formula & space group & method & result & observed \\
\hline
Ru$_{2}$Ge$_{3}$ & No. 116 & vdW-DF-cx & lattice constant a 5.722 Å; lattice constant c 9.248 Å & a = 5.709 Å (tetragonal Ru2Si3 type, x-ray diffraction) \\
perovskite TiEuO$_{3}$ & No. 221 & optB86b-vdW & lattice constant a 3.899 Å & a = 3.905 Å (cubic perovskite) \\
CuSO4·5H2O & P-1 & BEEF-vdW & lattice constant a 6.085 Å; lattice constant b 6.141 Å; lattice constant c 11.197 Å; cell angle α 78.90 degrees; cell angle β 82.09 degrees; cell angle γ 73.84 degrees & a = 5.968, b = 6.096, c = 10.637 Å (single crystal, 100 K, single-crystal X-ray diffraction, on the paper's own axes) \\
WNiBa$_{2}$O$_{6}$ & No. 225 & PBE+D3 & lattice constant a 8.070 Å & a = 8.064 Å (diffraction) \\
In$_{2}$Na$_{2}$SiS$_{6}$ & No. 9 & LAK & lattice constant a 12.171 Å; lattice constant b 7.793 Å; lattice constant c 12.436 Å; cell angle β 109.00 degrees & - \\
RbPb2Br5 & I4/mcm & BEEF-vdW & lattice constant a 8.680 Å; lattice constant c 15.276 Å & a = 8.445, c = 14.593 Å (tetragonal (NH4)Pb2Br5 type, 300 K, synchrotron X-ray powder diffraction) \\
CdI2-type CoI$_{2}$ & - & r²SCAN & lattice constant a 4.044 Å; lattice constant c 6.913 Å & a = 3.96, c = 6.65 Å (CdI2 type) \\
rock-salt CsF & Fm-3m & DFT-LDA & lattice constant a 5.812 Å & a = 6.01 Å (cF8) \\
TaPbSe$_{2}$ & No. 187 & rVV10 & lattice constant a 3.510 Å; lattice constant c 9.550 Å & a = 3.447, c = 9.353 Å (295 K, powder X-ray diffraction) \\
monticellite (MgCaSiO$_{4}$) & - & r2SCAN+D4 & lattice constant a 11.049 Å; lattice constant b 6.350 Å; lattice constant c 4.804 Å & a = 11.11, b = 6.389, c = 4.828 Å (diffraction, on the paper's own axes) \\
D022 TaAl3 & I4/mmm & BEEF-vdW & lattice constant a 3.856 Å; lattice constant c 8.554 Å & a = 3.851, c = 8.558 Å (D0_22) \\
chalcopyrite GaAgS$_{2}$ & No. 122 & GGA-PBEsol & lattice constant a 5.654 Å; lattice constant c 10.505 Å & a = 5.755, c = 10.28 Å (chalcopyrite, 298 K) \\
Ba3GeS5 & Pnma & HSEsol & lattice constant a 11.900 Å; lattice constant b 9.493 Å; lattice constant c 8.543 Å & a = 12.053, b = 9.55, c = 8.598 Å (296 K, diffraction, on the paper's own axes) \\
NiLaC$_{2}$ & No. 38 & PBE+D3 & lattice constant a 3.950 Å; lattice constant b 4.540 Å; lattice constant c 6.084 Å & a = 3.956, b = 4.563, c = 6.204 Å (on the paper's own axes) \\
CrSi & P213 & rev-vdW-DF2 & lattice constant a 4.579 Å & a = 4.629 Å (cubic B20, X-ray diffraction) \\
delta-TiH$_{2}$ & - & HSE & lattice constant a 4.381 Å & a = 4.46 Å (face-centered cubic, hydrogen-rich phase, composition presumed TiH2) \\